MACE-MPA-0+D3(BJ) (machine-learned potential) gives BaSr2Sn3O9 (P4/mmm) an atomic volume of 13.9 Å3/atom.
PBEsol predicts that NiCo3 (Pm-3m) has an atomic volume of 10.4 Å3/atom.
PET-OMat-S (machine-learned potential) predicts that Ni5Ga3 (Cmmm) has an atomic volume of 11.9 Å3/atom. In experiments on it, the volume is 11.92 Å³/atom (diffraction).
LDA gives SnGe (F-43m) (under 6 GPa) an atomic volume of 25.8 Å3/atom.
LDA predicts that RuCuAl2 (P4/mmm) (-3% biaxial strain in the (100) plane) has an atomic volume of 12.4 Å3/atom.
PBE+D3(BJ) gives CuYTe2 (P-4m2) an atomic volume of 25.4 Å3/atom.
PET-OMat-S (machine-learned potential) predicts that Ge4SeS3 (Pm-3m) has an atomic volume of 20.9 Å3/atom.
PBEsol gives TiSiC2 (P3m1) ((0001) biaxial strain, ε = +3%) an atomic volume of 12.0 Å3/atom.
PBEsol predicts that CaMn2P2 (P-3m1) has an atomic volume of 16.1 Å3/atom.
MACE-MPA-0 (machine-learned potential) gives TaPF (Cmmm) (remark: doubtful: it relaxed to a cell whose proportions differ from the given one's by over 8%) an atomic volume of 16.4 Å3/atom.
revTPSS predicts that Cd2SSe (P3m1) has an atomic volume of 27.4 Å3/atom.
PBEsol predicts that KMgP (P4/nmm) has an atomic volume of 24.5 Å3/atom.
SevenNet-0 (machine-learned potential) predicts that Sn3Si2 (Cm) ((001) biaxial strain, ε = -3%) has an atomic volume of 28.4 Å3/atom.
PBEsol gives MoSTe (F-43m) an atomic volume of 21.7 Å3/atom.
PBE predicts that Cd2MnZnTe4 (Cm) ([100] axis strained uniaxially by +1%) has an atomic volume of 33.9 Å3/atom.
PBEsol gives CoNi2Si (Fm-3m) an atomic volume of 10.5 Å3/atom.